{"compound": "monoclinic NbWAsP3", "space_group": "#8", "system": "biaxial ε_∥ = -1.2%, (001) plane", "method": "PBE", "calculated bandgap [eV]": 0.00}
{"compound": "orthorhombic B2NP", "space_group": "#38", "method": "rVV10", "average volume per atom [A^3/atom]": 12.8}
{"compound": "Cr6SiAs", "space_group": "Pm-3", "method": "PBE", "remark": "doubtful", "DOS within ~0.2 eV of E_F [states/eV per atom]": 0.734}
{"compound": "MoSSe", "space_group": "P-6m2", "system": "-1.6% uniaxial strain along [1-100]", "method": "LDA", "strain energy [meV per atom]": 3.109, "uniaxial stress (tension positive) [GPa]": -3.449}
{"compound": "Pb2TiMnO6", "space_group": "P4/mmm", "method": "MACE-MPA-0 (machine-learned potential)", "B_0 [GPa]": 160}
{"compound": "hexagonal Ta7Ni6C8", "space_group": "#175", "method": "PBE", "maximum site-projected spin moment [μ_B]": 0.000}
{"compound": "cubic ordered InSb0.25As0.75", "space_group": "#215", "system": "sheared by +3.38% between the [110] and [001] axes", "method": "PBEsol", "strain energy [meV per atom]": 3.038, "τ [GPa]": 1.030}
{"compound": "CdMgSSe", "space_group": "P3m1", "method": "vdW-DF", "hole effective mass (harmonic mean over directions) [m0]": 0.434}
{"compound": "Mn4O3F5", "space_group": "Imm2", "method": "PBE+U", "formation enthalpy [eV atom⁻¹]": -2.49}
{"compound": "rhombohedral HgBiO2", "space_group": "#166", "method": "PBE+D3(BJ)", "density ρ [g cm⁻³]": 9.358, "average nearest-neighbor distance [Å]": 2.298, "cell parameter a [Å]": 3.609, "c lattice constant [Å]": 20.84, "minimum distance from Bi to any other atom [Å]": 2.411}
{"compound": "WSeTe", "system": "sheet", "method": "PBEsol", "lowest ω_opt(Γ) (< 0 if imaginary) [cm^-1]": 82.41}
{"compound": "γ-titanium aluminide", "space_group": "#123", "system": "under an applied pressure of 6 GPa", "method": "vdW-DF-cx", "DOS within ~0.2 eV of E_F [states/eV per atom]": 0.874, "avg. Fermi velocity v_F [10⁵ m/s]": 3.787, "direction-averaged Drude plasma frequency [eV]": 5.076, "unscreened plasma energy in the basal plane [eV]": 5.249, "ω_p ∥ c [eV]": 4.711, "ρ_0λ averaged over transport directions [10⁻¹⁶ Ω m²]": 8.414}
{"compound": "orthorhombic magnesium fluoride", "space_group": "#74", "system": "C2/m starting geometry", "method": "PBE", "static k value": 3.5, "experiment": "MgF2 (phase not stated): static permittivity 5.5 (radar frequency)"}
{"compound": "rutile vanadium dioxide", "space_group": "#136", "system": "(001)-plane biaxial strain: +2.4%, cell clamped out of plane", "method": "WC", "magnetization M [μB per atom]": 0.33}
{"compound": "hexagonal manganese diboride", "space_group": "#191", "system": "biaxial ε_∥ = +2.25%, (0001) plane", "method": "PBEsol", "magnetization M [μB per atom]": 0.00, "experiment": "unstrained MnB2 (P6/mmm): saturation moment per atom 0.19 μB (per Mn atom, corrected for Mn3B4 impurity)"}
{"compound": "tetragonal KCuMnS2", "space_group": "#119", "method": "PBEsol", "cell parameter a [Å]": 3.881, "c lattice constant [Å]": 13.12, "density ρ [g cm⁻³]": 3.725, "average nearest-neighbor distance [Å]": 2.574}
{"compound": "monoclinic ordered Mg0.25Cd0.25Zn0.5Se", "space_group": "#8", "method": "SevenNet-0 (machine-learned potential)", "average volume per atom [A^3/atom]": 26.0}
{"compound": "Er6Ni16Al7", "space_group": "Fm-3m", "method": "PBE", "average volume per atom [A^3/atom]": 14.7}
{"compound": "orthorhombic TiGeSi", "space_group": "#43", "system": "under an applied pressure of 4.5 GPa", "method": "r2SCAN+rVV10", "calculated bandgap [eV]": 0.00}
{"compound": "In3Ga2As2Sb3", "space_group": "Cm", "system": "+0.75% uniaxial strain along [100]", "method": "SevenNet-l3i5 (machine-learned potential)", "average volume per atom [A^3/atom]": 31.1}
{"compound": "trigonal TiCr3Al2C2", "space_group": "#156", "system": "+2% strain applied along the [11-20] axis", "method": "MACE-MPA-0 (machine-learned potential)", "strain energy [meV per atom]": 3.641, "uniaxial stress (tension positive) [GPa]": 4.922}
{"compound": "rhombohedral scandium aluminate", "space_group": "#160", "system": "+2% strain applied along the [11-20] axis", "method": "GW (G₀W₀@PBE)", "calculated min. direct gap [eV]": 6.349}
{"compound": "tetragonal HoMn4In4Sn2", "space_group": "#121", "method": "PBE", "formation enthalpy [eV atom⁻¹]": 0.00}
{"compound": "hexagonal close-packed zinc", "system": "+2% strain applied along the [0001] axis", "method": "PBEsol", "remark": "without LO-TO splitting", "ω_max(Γ) [cm^-1]": 128, "experiment": "unstrained Zn (hcp, P63/mmc): highest zone-centre phonon 4.57 THz (80 K, Γ3+ mode)"}
{"compound": "MgZn7O8", "space_group": "R3m", "method": "PBE", "cell parameter a [Å]": 3.272, "c lattice constant [Å]": 64.01, "density ρ [g cm⁻³]": 5.118, "average nearest-neighbor distance [Å]": 2.001, "shortest Mg–neighbor distance in the first coordination shell [Å]": 1.987, "largest Mg–ligand distance in the first coordination shell [Å]": 1.991}
{"compound": "beta-silicon nitride", "space_group": "#176", "system": "under an applied pressure of 8 GPa", "method": "PBEsol", "average volume per atom [A^3/atom]": 10.2, "experiment": "Si3N4 (P63/m) at ambient pressure: volume 10.39 Å³/atom (150 K, diffraction)"}
{"compound": "rhombohedral ordered Mg0.5Zn0.5SnO3", "space_group": "#146", "system": "under an applied pressure of 2 GPa", "method": "HSE06@PBE", "calculated bandgap [eV]": 3.83}
{"compound": "anatase hafnium oxide", "method": "BLYP", "average volume per atom [A^3/atom]": 14.6, "experiment": "HfO2 (P21/c): volume 11.53 Å³/atom (diffraction)"}
{"compound": "rhombohedral Zn3InAlO6", "space_group": "#160", "method": "PBE", "formation enthalpy [eV atom⁻¹]": -1.82}
{"compound": "monoclinic ordered GeZr0.5Ti0.5O4", "space_group": "#3", "system": "biaxial ε_∥ = +0.75%, (001) plane", "method": "r2SCAN", "remark": "doubtful", "hole effective mass (harmonic mean over directions) [m0]": 2.852}
{"compound": "rock-salt indium nitride", "system": "cell parameters taken from HfN", "method": "SevenNet-0 (machine-learned potential)", "remark": "without LO-TO splitting", "ω_max(Γ) [cm^-1]": 375, "experiment": "InN (F-43m): highest zone-centre phonon 457 cm⁻¹ (film, Raman scattering)"}
{"compound": "Li2MnGe2", "space_group": "Imma", "method": "PBE", "formation enthalpy [eV atom⁻¹]": -0.10}